compound, space group, case, method, remark, result, expt.
(110) β-ThCl₄ surface, -, thickness t = 17.9 Å, HSEsol, "doubtful: the k-points may have missed a band edge, or a crossing of bands", electron affinity 3.89 eV, -
monoclinic Nb₆C₅, -, -, PBEsol, -, density of states within about 0.4 eV of the Fermi energy 0.344 states/eV per atom, -
Si2P2O, Cmc21, -, PBE, -, bulk modulus B 38 GPa, -
tetragonal LaNi₂P₂, No. 139, "neutral Ni-site vacancy, simulation box of 25 atoms", PBEsol, -, density of states within about 0.4 eV of the Fermi energy 0.458 states/eV per atom, -
monoclinic TaV₂Nb₃C₆, No. 12, -, PET-OMAD-S (machine-learned potential), -, Voigt–Reuss–Hill shear modulus 156.2 GPa; VRH Young's modulus 394.6 GPa; highest Γ-point phonon frequency of the simulation cell 733.7 1/cm; mixing energy relative to TaNbC₂ and VNbC₂ in the C2/m structure 9.192 meV per atom; Poisson's ratio νH in the Hill approximation 0.263; polycrystalline longitudinal elastic wave velocity vl 7.563 km s⁻¹, -
gamma-GaSe, No. 160, "atomically thin sheet, 2 ML", LDA, -, electron affinity 4.39 eV, GaSe (phase not stated): electron affinity = 3.35 eV
(100) orthorhombic Cu₃Sn surface, No. 59, thickness t = 8.7 Å, LDA, -, computed band gap Eg 0.00 eV, "bulk Cu3Sn (Cmcm): band gap = 0 eV (metallic, no gap)"
triclinic Si₇C, No. 2, "substitutional N on the C site, 1 in every 4 substituted", PBEsol, doubtful: it relaxed to a cell whose proportions differ from the given one's by over 8%, substitution energy E_sub -1.02 eV, -